Calculated properties

rutile TiO2 in P42/mnm | DFT (r2SCAN) (remark: doubtful: it includes the strain energy of another functional's geometry) | enthalpy of formation: -3.29 eV per atom [lab value: formation enthalpy -943.9 kJ/mol (298 K, CODATA review of thermochemical data)]
In3GaS4 in I-42m | DFT (LDA) | enthalpy of formation: -0.59 eV per atom
alpha-sodium disulfide | PET-OMat-S (machine-learned potential) | total energy with respect to the P63/mmc structure: 8.25 meV/atom
LaYAl2O6 in R32 | DFT (PBE) (remark: doubtful) | m_h* (harmonic average over directions): 1.008 mₑ
CuAl3 in R-3m | DFT (PBE) (remark: doubtful) | N(E) within ~0.2 eV of E_F: 0.360 states/eV per atom
AlGaPSb in Pm | DFT (PBEsol) | enthalpy of formation: -0.26 eV per atom
SnMoSe4 in P21/m, +3% shear strain between [010] and [100] | DFT (LDA) | theoretical VBM–CBM gap: 0.00 eV
Lu4Ti3O12 in R-3, -1% biaxial strain in the (0001) plane | DFT (r2SCAN) | theoretical direct band gap: 3.304 eV
NaPdGa8 in C2/m | DFT (PBEsol) | D_calc: 5.985 g/cm^3 | avg. NN distance r_NN: 2.603 Å | a-axis lattice constant: 12.70 Å | unit cell dimension b: 4.243 Å | c-axis length: 7.086 Å | β angle of the conventional unit cell: 92.82 deg
niobium subcarbide (Nb2C) in P-3m1 | PW91 | V/N: 14.2 Å3/atom
HfTiN2 in P-6m2 | DFT (r2SCAN) (remark: doubtful: it includes the strain energy of another functional's geometry) | enthalpy of formation: -1.87 eV per atom
NiRu in R-3m | DFT (PBE) (remark: doubtful: it includes the strain energy of another functional's geometry) | enthalpy of formation: 0.18 eV per atom
InGaSSe in P-6m2 | DFT (LDA) (remark: doubtful: it includes the strain energy of another functional's geometry) | enthalpy of formation: -0.54 eV per atom
CeNiSi2 in Cmcm | DFT (PBE) | longest Si bond length in the first coordination shell: 2.410 Å
HoFeB4 in Pbam | DFT (PBE) | enthalpy of formation: -0.63 eV per atom
Ag2Tl2AsCl in Pmn2_1, -2% uniaxial strain along [001] | DFT (PBE) | longest Ag bond length in the first coordination shell: 2.710 Å | average Poisson strain: 0.906 %
rock-salt germanium monosulfide | DFT (r2SCAN) | incompressibility: 70 GPa [lab value: GeS (alpha-SnS type, Pnma): bulk modulus 40.7 GPa]
Mg4CdZnO6 in P-3m1, -1% uniaxial strain along [11-20] | DFT (PBEsol) | average Poisson strain: 0.247 %
SnSiO4 in Cmmm | HSEsol | theoretical VBM–CBM gap: 3.53 eV
MgPbO2 in P4mm, on the lattice of MgSnO2 | PBE+D3(BJ) | avg. NN distance r_NN: 2.060 Å | average Pb-site bond length (4 nearest neighbors): 2.307 Å
cubic perovskite yttrium orthoaluminate | DFT (PBEsol) | theoretical VBM–CBM gap: 2.79 eV
β-quartz silicon dioxide, +1% uniaxial strain along [0001] | DFT (r2SCAN) | a-axis lattice constant: 5.041 Å | c-axis length: 5.600 Å | D_calc: 2.429 g/cm^3 | avg. NN distance r_NN: 1.610 Å | minimum first-shell distance around O: 1.610 Å | longest O bond length in the first coordination shell: 1.610 Å [lab value: unstrained SiO2 (high quartz (hexagonal, called α in source), P6222): density 2.533 g/cm³ (high-temperature form); unstrained SiO2 (β-quartz, P6222): a = 5.01, c = 5.446 Å]
Ag11CuSn4 in Fmm2, +1.5% biaxial strain in the (010) plane | DFT (r2SCAN) | V/N: 18.7 Å3/atom
ScInN2 in R-3m | DFT (r2SCAN) | CBM effective mass: 0.73 mₑ
Fe2Pt2Co3 in I4/mmm | DFT (PBE) | enthalpy of formation: -0.04 eV per atom
ScIn3B3 in R3m, +4.5% biaxial strain in the (0001) plane | DFT (PBEsol) | V/N: 21.3 Å3/atom
monoclinic hafnia in P2_1/c, +0.5% biaxial strain in the (010) plane | DFT (PBEsol) | energy difference ΔE with respect to the unstrained lattice: 0.385 meV/atom | mean in-plane stress σ_∥ (positive = tensile): 1.377 GPa
4H-SiC in P63mc | RPBE | CBM effective mass: 0.36 mₑ [lab value: electron mass 0.36 m_e (4H, 300 K)]
Si4SSe7 in C2 | TPSS | CBM effective mass: 0.51 mₑ
IrRh in Pmm2 | DFT (r2SCAN) | N(E) within ~0.4 eV of E_F: 1.075 states/eV per atom
ZrTi3O8 in P2/m | DFT (PBEsol) (remark: without LO-TO splitting) | highest phonon wavenumber at q = 0 (without LO–TO splitting): 791 cm⁻¹
Pb5SnS3Se3 in Cm | DFT (LDA) | enthalpy of formation: -0.57 eV per atom